Computed values

At the DFT (LDA) level, a thin (010)-oriented layer of PdIn2 (~7 Å thick ({100} of the parent tetragonal lattice), outermost In replaced by Au) (remark: doubtful) shows a density of electronic states g(E) within roughly 0.2 eV on either side of the Fermi level of 0.449 states/eV per atom.

At the DFT-PBEsol level, NbMo(100) (Cmmm, orthorhombic) (6.4-Å-thick slab) shows a work function φ of 3.8 eV.

At the DFT-PBE level, a (11-20) film of AlBN2 (about 7 Å thick, with P for the outermost N) shows a mean nearest-neighbour (NN) spacing of 1.653 Å, a vertical height h between the lowest and highest atoms of 7.434 Å and a distance from a substituted site to the nearest host atom in the film of 1.971 Å.

According to DFT-PBEsol, a substitutional chromium impurity at the iron site in MnFeNi (P3m1, trigonal) (doped with 25% chromium) has a lattice constant a of 2.435 Å, a c of 6.003 Å, an average distance from the impurity site to the 12 nearest atoms of 2.436 Å and a volumetric strain based on volume per atom of 0.980 %.

According to DFT (LDA), Pt4GeSi(100) (C2/m, monoclinic) (13.3-Å-thick slab) has a density of electronic states g(E) within roughly 0.2 eV on either side of the Fermi level of 0.262 states/eV per atom.

According to DFT-PBEsol, a neutral vacant molybdenum site in WMoSi4 (C2/m, monoclinic) (relative to the pure elements, supercell of 36 atoms) has a formation energy of 3.9 eV.

At the PBE+D3(BJ) level, α-quartz SiO2(0001) (P3221, trigonal) (10.9-Å-thick slab) shows a calculated direct gap E_g,dir of 3.850 eV. In the lab, bulk SiO2 (P42/mnm) shows an optical gap of 8.75 eV (single crystal, 290 K, optical absorption threshold).

According to DFT-r2SCAN, a (100) film of Ni2GeSi (about 9 Å thick) has a work function φ of 4.7 eV.

According to DFT-r2SCAN, CaPd2Si2(100) (I4/mmm, tetragonal) (8.3-Å-thick slab) has a work function φ of 4.2 eV.

According to DFT-PBE, a nanosheet of PtSe2 has an ionisation energy of 5.7 eV.

At the PET-MAD-S 1.6 (machine-learned potential) level, PbZrS3 (Pnma, orthorhombic) shows a ΔH_f of -1.4 eV/atom.

At the DFT-PBEsol level, LaSi2TaO8(100) (I-4m2, tetragonal) (10.3-Å-thick slab) shows a mean nearest-neighbour (NN) spacing of 1.739 Å, a film thickness (nucleus to nucleus) of 9.273 Å and a shortest interatomic distance of 1.598 Å.

At the DFT-r2SCAN level, Ti6CN5 (C2/m, monoclinic) shows a lattice constant a of 15.61 Å, a b-axis lattice constant of 3.002 Å, a c of 5.204 Å and a cell angle beta (conventional cell) of 109.4 degrees.

At the DFT-r2SCAN level, a neutral S vacancy (3-fold site) in a sheet of Sc4S3Se3 (20-atom cell) (remark: doubtful) shows a work function φ of 4.8 eV.

At the PBE+D3(BJ) level, a neutral native niobium interstitial in SnHfNb2S8 (P3m1, trigonal) (48-site supercell) shows a density of electronic states g(E) within roughly 0.4 eV on either side of the Fermi level of 0.359 states/eV per atom.

According to MACE-MPA-0 (machine-learned potential), ZrMoIr2Si2(100) (Pmn21, orthorhombic) (3.8-Å-thick slab) has a surface energy per unit area of 2.2 J/m^2.